Crystal	Symmetry	Case	Method	Remark	Result	measured
BaBO3	P1	-	HSE06	-	calculated min. direct gap 5.799 eV	-
ordered In0.5Ga0.5N	P-4m2	-	PBEsol+D3(BJ)	-	volume per atom 13.3 Å³/atom	-
PtSnHfS6	P312	-	vdW-DF-cx	doubtful	hole effective mass m_h* harmonically averaged over directions 1.102 m0	-
ZrSSe	P3m1	(0001) in-plane biaxial strain of +2%	LDA	-	volume per atom 22.9 Å³/atom	-
Au4SrSb	F-43m	-	r²SCAN	-	lowest zone-center optical phonon frequency (negative if imaginary) 29.67 cm-1	-
CdHgS2	P-4m2	-	PBEsol	-	volume per atom 25.0 Å³/atom	-
Fe5W3	P4/mmm	-	HSE06	-	lowest zone-center optical phonon frequency (negative if imaginary) 59.64 cm-1	-
Ga3Ba3Ge2SbO14	P321	-	DD-r2SCANH+SOC	-	calculated min. direct gap 6.713 eV	-
Au2Pb5O8	I4/mmm	at the lattice parameters of Ba5Au2O8	PBEsol	-	lowest zone-center optical phonon frequency (negative if imaginary) -56.55 cm-1	-
Hg3Te2Cl2	I213	-	B3LYP	-	calculated band gap 3.27 eV	band gap = 2.6 eV
TiAuZn	P4mm	-	AM05	-	electronic DOS in a window of about ±0.2 eV centered on the Fermi energy 0.949 states/eV per atom; largest local magnetic moment (spin contribution) 0.002 μB	-
Al4AsN3	P3m1	-	PBEsol	-	E_f -0.98 eV/atom	-
TaB	Cmcm	+1.6% biaxial strain in the (001) plane	LDA	-	electronic DOS in a window of about ±0.2 eV centered on the Fermi energy 0.226 states/eV per atom; mean carrier speed at the Fermi energy 6.405 10⁵ m/s; E_strain 10.63 meV/atom; mean in-plane stress (negative in compression) 9.489 GPa	-
niobium monoxide (NbO)	Pm-3m	uniaxial ε_[111] = +1%, ε_⊥ = 0	HSE06	without LO-TO splitting	top zone-centre optical mode 498 cm-1	-
Al3Ag4	Immm	(001) in-plane biaxial strain of +1%	r²SCAN	without LO-TO splitting	top zone-centre optical mode 287 cm-1	-
CoAuS2	R-3m	-	SCAN+rVV10	-	volume per atom 16.6 Å³/atom	-